Q: What does r²SCAN+U give for Ag3CoF6 (P21/c)?
A: The largest atomic magnetic moment is 3.08 μB, the magnetisation μ$_{0M}$ is 0.00 T and the energy gain of the FM state over the most stable alternative spin configuration is -4 meV per magnetic atom.

Task: estimate the r²SCAN+U result for CdZnV$_4$O$_8$ (I$\bar{4}$).
Answer: largest atomic magnetic moment 1.53 μB, magnetisation μ$_{0M}$ 0.00 T and energy gain of the FM state over the most stable alternative spin configuration -13 meV per magnetic atom

Task: estimate the r²SCAN+rVV10 result for PaSbTe (P4/nmm).
Answer: largest atomic magnetic moment 1.20 μB, magnetisation μ$_{0M}$ 0.00 T, magnitude of the spin polarization at the Fermi level 0.0 % and energy gain of the FM state over the most stable alternative spin configuration -19 meV per magnetic atom

Q: What does r²SCAN+rVV10 give for GdRhF$_6$ (R$\bar{3}$)?
A: The largest atomic magnetic moment is 6.84 μB, the magnetisation μ$_{0M}$ is 0.73 T and the energy gain of the FM state over the most stable alternative spin configuration is 0.0 meV per magnetic atom.

Task: estimate the r2SCAN meta-GGA result for TiWFeB$_2$ (Cmmm).
Answer: largest atomic magnetic moment 2.16 μB, magnetisation μ$_{0M}$ 0.00 T, magnitude of the spin polarization at the Fermi level 0.0 % and energy gain of the FM state over the most stable alternative spin configuration -32.7 meV per magnetic atom

Q: What does r²SCAN+U give for AgMn(SO$_4$)$_2$ (C2/m)?
A: The largest atomic magnetic moment is 3.64 μB, the magnetisation μ$_{0M}$ is 0.30 T, the magnitude of the spin polarization at the Fermi level is 100 % and the energy gain of the FM state over the most stable alternative spin configuration is 6 meV per magnetic atom.

Task: estimate the r²SCAN+U result for Mn$_7$O$_{12}$ (P$\bar{1}$).
Answer: largest atomic magnetic moment 4.02 μB, magnetisation μ$_{0M}$ 0.00 T and energy gain of the FM state over the most stable alternative spin configuration -9 meV per magnetic atom

Task: estimate the r2SCAN meta-GGA result for Cd$_4$MnS$_5$ (R3m).
Answer: largest atomic magnetic moment 4.22 μB, magnetisation μ$_{0M}$ 0.00 T and energy gain of the FM state over the most stable alternative spin configuration -66 meV per magnetic atom

Task: estimate the r²SCAN+U result for Cr$_2$F$_5$ (Imma) (remark: the magnetic order is undecided).
Answer: largest atomic magnetic moment 3.02 μB, magnetisation μ$_{0M}$ 0.00 T and energy gain of the FM state over the most stable alternative spin configuration -1 meV per magnetic atom
In the lab, Cr2F5 (C2/c) shows an ordered moment of 2.66 μB (for Cr, 2 K, neutron powder diffraction).

Q: What does DFT (PBE) give for CrNbN$_2$ (P$\bar{6}$m2)?
A: The largest atomic magnetic moment is 1.36 μB, the magnetisation μ$_{0M}$ is 0.00 T, the magnitude of the spin polarization at the Fermi level is 0.0 % and the energy gain of the FM state over the most stable alternative spin configuration is -52 meV per magnetic atom.

Q: What does r2SCAN meta-GGA give for gamma-Na$_2$Ti$_3$Cl$_8$?
A: The largest atomic magnetic moment is 1.11 μB, the magnetisation μ$_{0M}$ is 0.00 T and the energy gain of the FM state over the most stable alternative spin configuration is -46 meV per magnetic atom.

Task: estimate the r²SCAN+rVV10 result for EuSO$_4$ (R3m) (remark: the magnetic order is undecided).
Answer: largest atomic magnetic moment 6.77 μB, magnetisation μ$_{0M}$ 1.03 T and energy gain of the FM state over the most stable alternative spin configuration 0.0 meV per magnetic atom

Q: What does r2SCAN meta-GGA give for YMnAl (P$\bar{6}$2m)?
A: The largest atomic magnetic moment is 4.10 μB, the magnetisation μ$_{0M}$ is 0.28 T, the magnitude of the spin polarization at the Fermi level is 31 % and the energy gain of the FM state over the most stable alternative spin configuration is -159 meV per magnetic atom.

Task: estimate the r²SCAN+U result for CoMnF$_6$ (P$\bar{1}$).
Answer: largest atomic magnetic moment 2.64 μB, magnetisation μ$_{0M}$ 0.00 T and energy gain of the FM state over the most stable alternative spin configuration -3 meV per magnetic atom

Task: estimate the r²SCAN+U result for beta2-UNa$_{2}$F$_{6}$.
Answer: largest atomic magnetic moment 1.68 μB and magnetisation μ$_{0M}$ 0.00 T

Q: What does DFT (PBE) give for FeCoPt$_2$ (P4/mmm)?
A: The largest atomic magnetic moment is 3.09 μB, the magnetisation μ$_{0M}$ is 1.18 T, the magnitude of the spin polarization at the Fermi level is 45 % and the energy gain of the FM state over the most stable alternative spin configuration is 9 meV per magnetic atom.

Q: What does r²SCAN+U give for Mn$_2$Mo$_3$O$_{11}$ (C2)?
A: The largest atomic magnetic moment is 4.07 μB, the magnetisation μ$_{0M}$ is 0.00 T and the energy gain of the FM state over the most stable alternative spin configuration is -4.4 meV per magnetic atom.

Task: estimate the DFT (PBE) result for Mn$_2$Pd$_5$Ge (P4/mmm).
Answer: largest atomic magnetic moment 4.13 μB, magnetisation μ$_{0M}$ 0.01 T, magnitude of the spin polarization at the Fermi level 16 % and energy gain of the FM state over the most stable alternative spin configuration -20 meV per magnetic atom

Task: estimate the r2SCAN meta-GGA result for Ce$_2$Cr$_4$Al$_3$C$_3$ (C2/m).
Answer: largest atomic magnetic moment 1.77 μB, magnetisation μ$_{0M}$ 0.00 T, magnitude of the spin polarization at the Fermi level 0.0 % and energy gain of the FM state over the most stable alternative spin configuration -128 meV per magnetic atom

Q: What does r²SCAN+rVV10 give for MgMnCl$_4$ (P2/m)?
A: The largest atomic magnetic moment is 4.43 μB, the magnetisation μ$_{0M}$ is 0.00 T and the energy gain of the FM state over the most stable alternative spin configuration is -3 meV per magnetic atom.

Q: What does r²SCAN+rVV10 give for MnCoP (P4/nmm)?
A: The largest atomic magnetic moment is 2.15 μB, the magnetisation μ$_{0M}$ is 1.14 T, the magnitude of the spin polarization at the Fermi level is 4 % and the energy gain of the FM state over the most stable alternative spin configuration is 10.6 meV per magnetic atom.
Measurements on MnCoP (Pnma) find a net moment of 1.01 μB/atom (from the magnetisation).

Q: What does r2SCAN meta-GGA give for NaBiCu$_2$F$_8$ (I422)?
A: The largest atomic magnetic moment is 0.76 μB, the magnetisation μ$_{0M}$ is 0.00 T and the energy gain of the FM state over the most stable alternative spin configuration is -2 meV per magnetic atom.

Task: estimate the r2SCAN meta-GGA result for K$_2$FeGeTe$_4$ (I$\bar{4}$2m).
Answer: largest atomic magnetic moment 3.46 μB, magnetisation μ$_{0M}$ 0.18 T and energy gain of the FM state over the most stable alternative spin configuration 16 meV per magnetic atom

Q: What does r2SCAN meta-GGA give for K$_4$NiO$_4$ (P$\bar{1}$)?
A: The largest atomic magnetic moment is 1.99 μB, the magnetisation μ$_{0M}$ is 0.00 T and the energy gain of the FM state over the most stable alternative spin configuration is -5 meV per magnetic atom.